Compound & Space group & System & Theory & Remark & Result & measured \\
\hline
triclinic NbVF$_6$ & P$\bar{1}$ & - & GW (G0W0 from r²SCAN) & - & calculated band gap 0.9 eV & - \\
cubic Sr$_3$BiN & Pm$\bar{3}$m & bismuth interstitial (Bi$_{\mathrm{i}}$) & HSE06 & - & trap level E$_t$ − E$_v$ (+1/−1) 0.16 eV; trap depth E$_c$ − E$_t$ (+1/−1) 0.76 eV & - \\
Heusler Ir$_2$MnAl & - & - & r²SCAN + spin-orbit coupling & - & μ$_{orb}$ of Ir (spins ∥ [1 1 $\bar{1}$]) -0.008 Bohr magnetons; μ$_{orb}$ of Mn (spins ∥ [1 1 $\bar{1}$]) 0.057 Bohr magnetons; μ$_{orb}$ of Ir (spins ∥ [1 $\bar{1}$ 0]) 0.006 Bohr magnetons; μ$_{orb}$ of Mn (spins ∥ [1 $\bar{1}$ 0]) 0.059 Bohr magnetons & - \\
hexagonal SrZnSi & P6$_3$/mmc & valence-band holes & HSE06 + spin-orbit coupling & - & absolute Seebeck coefficient S(T = 900 K) at doping level N = 1e+19 cm⁻³ 3 μV/K & - \\
MnGaSe3 & Cmc21 & - & r²SCAN+rVV10 & - & root-mean-square displacement of selenium atoms along a at 298 K 0.108 Å; RMS atomic displacement (Se, b axis, 298 K) 0.117 Å; u$_{rms}$,∥c(Se, 298 K) 0.106 Å & - \\
rhombohedral Sr$_4$Pd$_2$Pt & R$\bar{3}$m & - & r2SCAN & - & V$_{zz}$ at the Pt nucleus 0.88 ×10²¹ V/m²; (V$_{xx}$ − V$_{yy}$)/V$_{zz}$ at the Pt site 0.00 & - \\
triclinic copper selenate & P$\bar{1}$ & T = 300 K & r2SCAN & - & κ$_L$,a 4.4 W/m·K; lattice thermal conductivity κ$_l$ in the b direction 5.1 W/m·K; lattice thermal conductivity along the c axis 2.2 W/m·K & - \\
rock-salt SnTe & Fm-3m & - & MS2 & without LO-TO splitting & highest phonon wavenumber at q = 0 (without LO–TO splitting) 29 cm⁻¹ & zone-centre TO phonon 3.2 meV (rock salt, 4 K) \\
tetragonal Ag$_2$InGaTe$_4$ & I$\bar{4}$ & - & GW (G0W0 from r²SCAN) & - & calculated minimum direct band gap 1.27 eV; calculated SOC-corrected band gap 1.09 eV; calculated minimum vertical band gap in the presence of SOC 1.09 eV & AgGa0.5In0.5Te2 (alloy, I-42d): band gap 1.16 eV (film, 295 K, optical absorption edge), band gap 1.14 eV (film, optical absorption) \\
interface of GaAs with GaPSb (Sb fraction 0.1875), strained to GaAs (001) & - & - & HSE06 + spin-orbit coupling & the electron barrier from the first layer into the second and hole barrier from the first layer into the second missed their lab checks & conduction band offset E$_c$(GaP$_{0.8125}$Sb$_{0.1875}$) − E$_c$(GaAs) 0.222 eV & - \\
W7MoSe16 & P-6m2 & - & HSE06 + spin-orbit coupling & - & intrinsic electrical conductivity in the a direction divided by the relaxation time at 600 K 1.3e-05 ×10¹⁸ per Ω m s; intrinsic electrical conductivity in the c direction divided by the relaxation time at 600 K 9.4e-06 ×10¹⁸ per Ω m s & - \\
ilmenite-type zinc metastannate & - & aluminum atom occupying a zinc lattice site (Al$_{\mathrm{Zn}}$), at the defect's most favorable μ limit & r²SCAN with HSE06 band edges & further charges may be stable & defect formation energy at mid-gap -0.74 eV & - \\
rhombohedral Al$_6$Ge$_5$(11$\bar{2}$0) grown on rhombohedral Th$_3$N$_4$(0001) & - & - & r²SCAN+rVV10 & - & work of separation W$_{sep}$ 1.37 J/m^2; closest atomic contact across the interface 1.82 Å; interface dipole potential 0.85 eV & - \\
monoclinic thallium tetrachloroaurate & C2/c & - & r²SCAN+rVV10 & - & V$_{zz}$ at the Au nucleus 3.47 ×10²¹ V/m²; (V$_{xx}$ − V$_{yy}$)/V$_{zz}$ at the Au site 0.60; abs(C$_Q$) for Au 45.9 MHz; highest NQR transition frequency for Au 24.3 MHz & - \\
Ce2SnAt2 & R-3m & - & HSE06 & - & calculated minimum direct band gap 0.52 eV & - \\
P41212 SiO2(001) on I-43d Bi4Si3O12(100) & - & - & r²SCAN+rVV10 with HSE06 band edges & this method missed its lab check & conduction band offset E$_c$(SiO$_2$) − E$_c$(Bi$_4$Si$_3$O$_{12}$) 1.77 eV & - \\
orthorhombic CdSiAsP & I2$_1$2$_1$2$_1$ & - & r2SCAN & - & square root of the per-axis mean-square displacement (MSD) of Cd at 0 K 0.044 Å; square root of the per-axis mean-square displacement (MSD) of Si at 0 K 0.048 Å; square root of the per-axis mean-square displacement (MSD) of As at 0 K 0.041 Å; square root of the per-axis mean-square displacement (MSD) of P at 0 K 0.049 Å & - \\
monoclinic zinc arsenate & P2$_1$/c & cobalt atom occupying a zinc lattice site (Co$_{\mathrm{Zn}}$), Wyckoff position 2a (0, 0, 0) & r²SCAN with HSE06 band edges & further charges may be stable & classical electron capture barrier for charge state +1 0.98 eV & - \\
WMnRhIr & Pmmm & 193Ir Mössbauer spectrum & r2SCAN & - & quadrupole splitting (QS) at the Ir site 0.84 mm/s; V$_{zz}$ at the Ir nucleus 5.05 ×10²¹ V/m²; (V$_{xx}$ − V$_{yy}$)/V$_{zz}$ at the Ir site 0.70 & - \\
Sc7Hf2 & P-31m & - & r2SCAN & - & average atomic basin volume of scandium from Bader analysis 19.5 Å3; average atomic basin volume of hafnium from Bader analysis 38.1 Å3 & - \\
CuInMo2O8 & C2/c & - & GW (G0W0 from r²SCAN) & - & calculated minimum direct band gap 0.80 eV; QP weight at the VBM 0.56; quasiparticle weight at the conduction band minimum 0.67; calculated SOC-corrected band gap 0.69 eV; calculated minimum vertical band gap in the presence of SOC 0.79 eV & - \\
tetragonal PdCu$_2$Au & P4/mmm & - & r2SCAN & - & V$_{zz}$ at the Au nucleus 12.8 ×10²¹ V/m²; (V$_{xx}$ − V$_{yy}$)/V$_{zz}$ at the Au site 0.00; abs(C$_Q$) for Au 169 MHz; highest NQR transition frequency for Au 84.5 MHz & - \\
AuVTe4 & P21/c & 197Au Mössbauer spectrum & r²SCAN+rVV10 & - & quadrupole splitting (QS) at the Au site 0.21 mm/s; V$_{zz}$ at the Au nucleus 1.73 ×10²¹ V/m²; (V$_{xx}$ − V$_{yy}$)/V$_{zz}$ at the Au site 0.98 & - \\
orthorhombic CaMgIr & Pnma & - & r2SCAN & - & V$_{zz}$ at the Ir nucleus -9.03 ×10²¹ V/m²; (V$_{xx}$ − V$_{yy}$)/V$_{zz}$ at the Ir site 0.03; abs(C$_Q$) for Ir 178 MHz; highest NQR transition frequency for Ir 89.1 MHz & - \\
tetragonal rubidium tetrafluoroferrate(III) & P4/mbm & - & r²SCAN + spin-orbit coupling & - & magnetocrystalline anisotropy K 0.092 MJ/m³; magnetocrystalline anisotropy energy 0.053 meV per magnetic atom & - \\
tetragonal BaCa$_2$Ag & P4/mmm & - & r2SCAN & - & density of states at the Fermi energy 0.53 per eV per atom; Sommerfeld parameter γ from the bare DOS at E$_F$ 4.96 mJ/(mol K²) & - \\
AlF3 & P4/mbm & holes & HSE06 + spin-orbit coupling & - & peak relaxation-time-normalized power factor at 300 K 21 ×10¹⁰ W/(m K² s); peak relaxation-time-normalized power factor at 600 K 33 ×10¹⁰ W/(m K² s); peak relaxation-time-normalized power factor at 900 K 39 ×10¹⁰ W/(m K² s) & - \\
rhombohedral YOF & R-3m & Gd on Y's site, in the growth that favours it most & r²SCAN with HSE06 band edges & further charges may be stable & defect formation energy at mid-gap 0.03 eV & - \\
orthorhombic Y$_2$Ru$_4$IrB$_4$ & Fmmm & 193Ir Mössbauer spectroscopy & r2SCAN & - & quadrupole splitting (QS) at the Ir site -3.86 mm/s; V$_{zz}$ at the Ir nucleus -22.9 ×10²¹ V/m²; (V$_{xx}$ − V$_{yy}$)/V$_{zz}$ at the Ir site 0.76 & - \\
TiSi$_2$(001) (Fddd) on tetragonal Pb$_2$ZrTiO$_6$(110) [perovskite (100)] & - & - & r²SCAN+rVV10 with HSE06 band edges & this method failed a lab check: a barrier's change between two metals on one substrate & electron Schottky barrier 0.54 eV; hole Schottky barrier 2.57 eV & - \\
rhombohedral Zn$_3$InAlO$_6$ & R3m & - & r²SCAN + spin-orbit coupling & - & intrinsic electrical conductivity in the a direction divided by the relaxation time at 900 K 8.4e-05 ×10¹⁸ per Ω m s; intrinsic electrical conductivity in the c direction divided by the relaxation time at 900 K 5.4e-05 ×10¹⁸ per Ω m s & - \\
CsKIrF6 & P312 & 193Ir Mössbauer spectrum & r2SCAN & - & quadrupole splitting (QS) at the Ir site 7.04 mm/s; V$_{zz}$ at the Ir nucleus 45.7 ×10²¹ V/m²; (V$_{xx}$ − V$_{yy}$)/V$_{zz}$ at the Ir site 0.00 & - \\